Crystal	Space group	System	Functional	Remark	Calculated electronic band gap [eV]	experimental value
InNb<sub>3</sub>O<sub>9</sub>	Cc	-	DD-r2SCANH with spin-orbit coupling	-	4.36	-
Sr<sub>3</sub>PbI<sub>8</sub>	P-1	-	HSE	-	3.78	-
Pb<sub>3</sub>O<sub>5</sub>	Cmce	-	HSE	-	1.93	-
ZnAl<sub>10</sub>O<sub>16</sub>	R3m	-	HSE	-	6.46	-
KAlSb<sub>4</sub>	Pnma	start: r²SCAN	GW (G₀W₀@r2SCAN)	-	0.88	-
B2 TaRu	-	-	r²SCAN	-	0.00	-
K<sub>2</sub>PdS<sub>2</sub>	Immm	-	HSE	-	2.26	-
Cu<sub>2</sub>InGaTe<sub>4</sub>	I-4	-	evGW0	-	0.99	Cu2InGaTe4 (alloy, I-42d): band gap 1.27 eV (film, optical absorption)
triclinic BiNbO<sub>4</sub>	-	start: r²SCAN	GW (G₀W₀@r2SCAN)	-	4.15	band gap 3.36 eV (powder, diffuse reflectance)
Mn<sub>5</sub>Si<sub>3</sub>	P6<sub>3</sub>/mcm	-	GGA-PBEsol	-	0.00	band gap 0 eV (metallic, no gap)
Sr<sub>5</sub>W<sub>3</sub>O<sub>14</sub>	Cc	-	HSE	-	3.97	-
AgAuI<sub>4</sub>	C2/c	-	HSE	-	0.73	-
PrCoSb<sub>2</sub>	P4/nmm	-	r²SCAN	4f levels left out	0.00	-
Sr6Ca7	R-3m	-	r²SCAN	-	0.00	-
AgMg<sub>2</sub>AlSe<sub>4</sub>	I-42m	-	r2SCAN+rVV10	-	2.38	-
Cd<sub>2</sub>SnGeP<sub>4</sub>	I-4	-	evGW0	-	1.45	-
PmAg<sub>3</sub>Te<sub>3</sub>	R-3	-	HSE	4f levels left out	1.75	-
TaMoTe<sub>4</sub>	Pmn2<sub>1</sub>	-	r2SCAN+rVV10	-	0.00	-
Ba<sub>3</sub>Sb<sub>2</sub>S<sub>7</sub>	P1	-	HSE	-	2.35	-
Ca<sub>8</sub>Ge<sub>7</sub>MoO<sub>24</sub>	P-1	-	r2SCANh	-	1.57	-
Hg<sub>7</sub>Zn<sub>8</sub>SnS<sub>16</sub>	P1	start: r²SCAN	GW (G₀W₀@r2SCAN)	-	1.21	-
Th2N2Te	I4/mmm	-	HSE	-	2.34	-
2H-BaMnO<sub>3</sub>	P6<sub>3</sub>/mmc	-	r2SCAN+U	-	2.75	-
Ca<sub>4</sub>Al<sub>6</sub>CrO<sub>16</sub>	I-4	-	HSE	-	4.42	-